Simulation summary

We ran PET-OMat-S (machine-learned potential) on ordered W$_{0.5}$Mo$_{0.5}$N (space group P$\bar{3}$m1, trigonal) and found that its volume is 10.1 Å³ per atom.
When Hf1 O8 V3 (space group Pmmm, orthorhombic) is calculated with PBEsol, the volume is 10.4 Å³ per atom.
When Re1 S3 Se1 W1 (space group P3m1, trigonal) is calculated with r²SCAN+rVV10, the volume is 18.4 Å³ per atom.
We ran WC on Al1 Cs2 I6 Li1 (space group P4/mmm, tetragonal) and found that its volume is 37.2 Å³ per atom.
When O8 Si3 Zr1 (space group Fmm2, orthorhombic) is calculated with PBE, the volume is 20.9 Å³ per atom.
When ordered Hf$_{0.75}$Ti$_{0.25}$O$_{2}$ (space group Pm$\bar{3}$m, cubic) is calculated with r²SCAN+rVV10, the volume is 10.3 Å³ per atom.
When C (space group Fd-3m) (-3% uniaxial strain along [001]) is calculated with MACE-MPA-0 (machine-learned potential), the volume is 5.6 Å³ per atom. When unstrained C (Fd-3m) is measured, the volume is 5.67 Å³/atom (323 K, diffraction).
When ordered AlAs$_{0.5}$Sb$_{0.5}$ (space group R3m, rhombohedral) (+1.5% biaxial strain in the (0001) plane) is calculated with LDA, the volume is 26.1 Å³ per atom.
When Nb2 O10 Ta1 V1 (space group Cm, monoclinic) is calculated with PBEsol, the volume is 13.2 Å³ per atom.
We ran PBE+D3(BJ) on As4 Ga3 P1 Sb2 (space group R3m, rhombohedral) and found that its volume is 26.4 Å³ per atom.
When Sr2TiPbO6 (space group I4/m) is calculated with SevenNet-l3i5 (machine-learned potential), the volume is 13.7 Å³ per atom.
When Tl2Ge2Cl3Br3 (space group P-4m2) is calculated with PET-OMat-S (machine-learned potential), the volume is 31.7 Å³ per atom.
When Ge1 Ni4 Si4 Zr2 (space group Ibam, orthorhombic) is calculated with PBE, the volume is 14.0 Å³ per atom.
We ran PBE on Al2 Nb1 Ru4 Ti1 (space group R$\bar{3}$m, rhombohedral) and found that its volume is 14.5 Å³ per atom.
We ran PBEsol on bcc molybdenum and found that its volume is 15.3 Å³ per atom. Experiment gives it a volume of 15.58 Å³/atom (diffraction).
When Mo1 N3 Ti4 (space group P6$_{3}$/mmc, hexagonal) is calculated with GFN1-xTB (tight binding), the volume is 11.5 Å³ per atom.
When zinc-blende ZnS (space group F$\bar{4}$3m, cubic) is calculated with SCAN, the volume is 19.4 Å³ per atom. Experimentally, it has a volume of 19.78 Å³/atom (diffraction).
When ordered Hf$_{1.5}$Zr$_{0.5}$TaN$_{3}$ (space group C2, monoclinic) (+2.4% uniaxial strain along [001]) is calculated with PBE, the volume is 11.5 Å³ per atom.
When KFeF3 (space group I4/mcm) is calculated with vdW-DF-C09, the volume is 13.5 Å³ per atom. Measurements on KFeF3 (Pm-3m) find a volume of 13.98 Å³/atom (diffraction).
When In1 Tl5 Y2 (space group I4/mmm, tetragonal) is calculated with MACE-MPA-0 (machine-learned potential), the volume is 26.9 Å³ per atom.
When ordered NaZnAs$_{0.25}$P$_{0.75}$ (space group P$\bar{4}$3m, cubic) is calculated with PBE, the volume is 19.8 Å³ per atom.
We ran PBEsol on Ge2 Pb1 Si1 (space group Ima2, orthorhombic) (Ima2 order) and found that its volume is 26.0 Å³ per atom.
We ran rev-vdW-DF2 on Bi1 Sc1 Sn1 Te4 (space group R3m, rhombohedral) and found that its volume is 32.2 Å³ per atom.
When ordered Sn$_{0.5}$Ge$_{0.5}$ScSbS$_{4}$ (space group C222, orthorhombic) (+3% biaxial strain in the (001) plane) is calculated with PET-OMat-S (machine-learned potential), the volume is 24.0 Å³ per atom.